Cs4Sn3PbBr12 (Im-3m) by PET-OMat-S+D3(BJ) (machine-learned potential) → Voigt–Reuss–Hill shear modulus 9.01 GPa, E_VRH 23.72 GPa, highest phonon frequency at q = 0 for the cell used in the calculation 165.5 cm⁻¹, Poisson's ratio (Hill) 0.316, longitudinal wave velocity of the polycrystalline aggregate 2.805 km/s, transverse acoustic velocity vT in polycrystalline form 1.455 km/s
La2Mg3Cd5 (Amm2) by PET-MAD-S 1.6 (machine-learned potential) → Voigt–Reuss–Hill shear modulus 15.49 GPa, E_VRH 42.19 GPa, highest phonon frequency at q = 0 for the cell used in the calculation 298.0 cm⁻¹, Poisson's ratio (Hill) 0.362, longitudinal wave velocity of the polycrystalline aggregate 3.458 km/s, transverse acoustic velocity vT in polycrystalline form 1.608 km/s
Cs2SiSe3 (C2/m) by PBEsol → Voigt–Reuss–Hill shear modulus 5.99 GPa, E_VRH 15.69 GPa
In2Ga2AlPAs4 (Cm) by PET-OMat-S (machine-learned potential) → Voigt–Reuss–Hill shear modulus 33.07 GPa, E_VRH 83.42 GPa, highest phonon frequency at q = 0 for the cell used in the calculation 370.4 cm⁻¹, ΔH_mix relative to Ga4AlPAs4 (Imm2) and In4AlPAs4 (Imm2) 8.249 meV/atom, Poisson's ratio (Hill) 0.261, hardness (Vickers, empirical estimate) 4.994 GPa
ScInSiGeO7 (P1) by MACE-MPA-0 (machine-learned potential) → Voigt–Reuss–Hill shear modulus 54.54 GPa, E_VRH 144.7 GPa, highest phonon frequency at q = 0 for the cell used in the calculation 1004 cm⁻¹, Poisson's ratio (Hill) 0.326, longitudinal wave velocity of the polycrystalline aggregate 6.905 km/s, transverse acoustic velocity vT in polycrystalline form 3.507 km/s
SnGeS2Se2 (Pm) by PBE+D3(BJ) → Voigt–Reuss–Hill shear modulus 22.02 GPa, E_VRH 55.26 GPa, Poisson's ratio (Hill) 0.255
Cd8Zn4Se5S3Te4 (P1) by PET-MAD-S 1.6 (machine-learned potential) → Voigt–Reuss–Hill shear modulus 17.28 GPa, E_VRH 46.42 GPa, highest phonon frequency at q = 0 for the cell used in the calculation 289.4 cm⁻¹, ΔH_mix relative to Cd2ZnSe2Te (Cm) and Cd2ZnS2Te (Cm) -2.184 meV/atom
Ti7CrCN3 (C2) by MACE-MPA-0 (machine-learned potential) → Voigt–Reuss–Hill shear modulus 92.51 GPa, E_VRH 233.1 GPa, highest phonon frequency at q = 0 for the cell used in the calculation 575.3 cm⁻¹, ΔH_mix relative to Ti8CN3 (C222) and Cr8CN3 (C222) 24.24 meV/atom, Poisson's ratio (Hill) 0.260, longitudinal wave velocity of the polycrystalline aggregate 7.663 km/s
Bi4P4TeS5 (P2/m) by SevenNet-l3i5 (machine-learned potential) (remark: doubtful: it relaxed to a cell whose proportions differ from the given one's by over 8%) → Voigt–Reuss–Hill shear modulus 6.35 GPa, E_VRH 16.70 GPa, highest phonon frequency at q = 0 for the cell used in the calculation 516.7 cm⁻¹
Re2CrMoO12 (I4/mmm) by PET-OMAD-S (machine-learned potential) → Voigt–Reuss–Hill shear modulus 124.3 GPa, E_VRH 314.5 GPa, highest phonon frequency at q = 0 for the cell used in the calculation 1048 cm⁻¹, Poisson's ratio (Hill) 0.265, longitudinal wave velocity of the polycrystalline aggregate 8.223 km/s, transverse acoustic velocity vT in polycrystalline form 4.649 km/s
Ge7Si5 (R3) by GFN1-xTB (tight binding) → Voigt–Reuss–Hill shear modulus 37.27 GPa, E_VRH 95.85 GPa, elastic stiffness c11 132.0 GPa, elastic stiffness c12 50.82 GPa
Hf3SSe5 (Cm) by PET-OMAD-S+D3(BJ) (machine-learned potential) → Voigt–Reuss–Hill shear modulus 32.61 GPa, E_VRH 78.25 GPa, Poisson's ratio (Hill) 0.200
ordered In0.8Ga0.2P (Imm2) by PET-OMat-S (machine-learned potential) → Voigt–Reuss–Hill shear modulus 33.66 GPa, E_VRH 85.31 GPa, Poisson's ratio (Hill) 0.267, hardness (Vickers, empirical estimate) 5.083 GPa
Ti12In2GaSn (P-6m2) by PET-MAD-S 1.6 (machine-learned potential) → Voigt–Reuss–Hill shear modulus 48.81 GPa, E_VRH 128.6 GPa, elastic stiffness c11 181.2 GPa, elastic stiffness c12 107.2 GPa, elastic stiffness c13 64.79 GPa, elastic stiffness c33 218.3 GPa
In3Al3S2Se4 (Cm) by SevenNet-l3i5+D3(BJ) (machine-learned potential) → Voigt–Reuss–Hill shear modulus 10.86 GPa, E_VRH 28.33 GPa, highest phonon frequency at q = 0 for the cell used in the calculation 393.3 cm⁻¹
In2Ga3As2N3 (C2) by PET-MAD-S 1.6 (machine-learned potential) → Voigt–Reuss–Hill shear modulus 55.36 GPa, E_VRH 141.7 GPa, highest phonon frequency at q = 0 for the cell used in the calculation 573.3 cm⁻¹, ΔH_mix relative to In2Ga3As5 (C2) and In2Ga3N5 (C2) 154.2 meV/atom, Poisson's ratio (Hill) 0.280, hardness (Vickers, empirical estimate) 8.359 GPa
ThSc3 (Pm-3m) by r²SCAN → Voigt–Reuss–Hill shear modulus 32.35 GPa, E_VRH 80.71 GPa, Poisson's ratio (Hill) 0.247, longitudinal wave velocity of the polycrystalline aggregate 4.101 km/s, transverse acoustic velocity vT in polycrystalline form 2.376 km/s, ΘD (elastic) 263.1 K
ordered InP0.6As0.4 (R3m) by PET-MAD-S 1.6+D3(BJ) (machine-learned potential) → Voigt–Reuss–Hill shear modulus 27.23 GPa, E_VRH 71.44 GPa, elastic stiffness c11 105.9 GPa, elastic stiffness c12 44.89 GPa, elastic stiffness c13 37.98 GPa, elastic stiffness c33 115.1 GPa
AlGaO3 (R3c) by PBEsol → Voigt–Reuss–Hill shear modulus 122.9 GPa, E_VRH 312.8 GPa, elastic stiffness c11 425.9 GPa, elastic stiffness c12 168.2 GPa, elastic stiffness c13 122.7 GPa, elastic stiffness c33 393.2 GPa
LiBaGaP2 (I-4m2) by MACE-MPA-0 (machine-learned potential) → Voigt–Reuss–Hill shear modulus 22.64 GPa, E_VRH 58.19 GPa, elastic stiffness c11 95.33 GPa, elastic stiffness c12 20.97 GPa, elastic stiffness c13 24.68 GPa, elastic stiffness c33 75.96 GPa
L12 Pd3Pt (Pm-3m) by r²SCAN → Voigt–Reuss–Hill shear modulus 48.71 GPa, E_VRH 135.6 GPa, enthalpy of mixing ΔH_mix with respect to pure Fm-3m platinum and Fm-3m palladium -29.09 meV/atom, Poisson's ratio (Hill) 0.392, longitudinal wave velocity of the polycrystalline aggregate 4.387 km/s, transverse acoustic velocity vT in polycrystalline form 1.850 km/s
zinc-blende GaAs (F-43m) by LDA → Voigt–Reuss–Hill shear modulus 45.60 GPa, E_VRH 113.7 GPa, elastic stiffness c11 116.7 GPa, elastic stiffness c12 53.51 GPa, elastic stiffness c44 58.33 GPa, Poisson's ratio (Hill) 0.246 [measured: shear modulus = 46.6 GPa, Young's modulus = 116 GPa, C11 = 118.8 GPa (single crystal, 300 K), C12 = 53.8 GPa (cubic, single crystal), C44 = 59.9 GPa (zincblende, single crystal, 77 K), Poisson's ratio = 0.24]
Ba2ZrSnO6 (Fm-3m) by PBE → Voigt–Reuss–Hill shear modulus 90.28 GPa, E_VRH 222.6 GPa, elastic stiffness c11 265.6 GPa, elastic stiffness c12 75.71 GPa, elastic stiffness c44 87.30 GPa, Poisson's ratio (Hill) 0.233
orthorhombic BaPbO3 by r²SCAN → Voigt–Reuss–Hill shear modulus 41.68 GPa, E_VRH 111.8 GPa, Poisson's ratio (Hill) 0.341, longitudinal wave velocity of the polycrystalline aggregate 4.582 km/s, transverse acoustic velocity vT in polycrystalline form 2.251 km/s, ΘD (elastic) 299.6 K [measured: BaPbO3 (phase not stated): Debye temperature = 166 K (oxygen-deficient, n-type)]
NaBa2O6Cl (Fm-3m) by PBE+D3(BJ) → Voigt–Reuss–Hill shear modulus 58.67 GPa, E_VRH 146.2 GPa, elastic stiffness c11 167.1 GPa, elastic stiffness c12 60.29 GPa, elastic stiffness c44 62.49 GPa, highest phonon frequency at q = 0 for the cell used in the calculation 606.7 cm⁻¹
ZnSnAsP (Cc) by r²SCAN → Voigt–Reuss–Hill shear modulus 39.56 GPa, E_VRH 99.35 GPa, Poisson's ratio (Hill) 0.256, longitudinal wave velocity of the polycrystalline aggregate 4.890 km/s, transverse acoustic velocity vT in polycrystalline form 2.802 km/s, ΘD (elastic) 321.8 K
AlSnN2Br (I-4m2) by PET-OMAD-S (machine-learned potential) → Voigt–Reuss–Hill shear modulus 60.29 GPa, E_VRH 154.5 GPa, elastic stiffness c11 171.0 GPa, elastic stiffness c12 75.09 GPa, elastic stiffness c13 84.05 GPa, elastic stiffness c33 248.9 GPa
Al5InP3As3 (Pm) by PET-OMAD-S (machine-learned potential) → Voigt–Reuss–Hill shear modulus 35.85 GPa, E_VRH 92.20 GPa, highest phonon frequency at q = 0 for the cell used in the calculation 427.0 cm⁻¹, ΔH_mix relative to In2PAs (Pm) and Al2PAs (Pm) 11.84 meV/atom, Poisson's ratio (Hill) 0.286, hardness (Vickers, empirical estimate) 5.413 GPa
InGaAlN3 (P3m1) by PET-OMAD-S (machine-learned potential) → Voigt–Reuss–Hill shear modulus 78.45 GPa, E_VRH 203.1 GPa, elastic stiffness c11 283.6 GPa, elastic stiffness c12 104.9 GPa, elastic stiffness c13 89.21 GPa, elastic stiffness c33 349.6 GPa
Nb2MnSi6 (C222) by MACE-MPA-0 (machine-learned potential) → Voigt–Reuss–Hill shear modulus 129.4 GPa, E_VRH 314.9 GPa
ordered Cd0.5Zn0.5Cl2 (C2/m) by PBEsol+D3(BJ) → Voigt–Reuss–Hill shear modulus 15.63 GPa, E_VRH 40.42 GPa
Pt3NiSi4 (Pm) by PET-OMat-S (machine-learned potential) → Voigt–Reuss–Hill shear modulus 64.29 GPa, E_VRH 171.3 GPa, Poisson's ratio (Hill) 0.332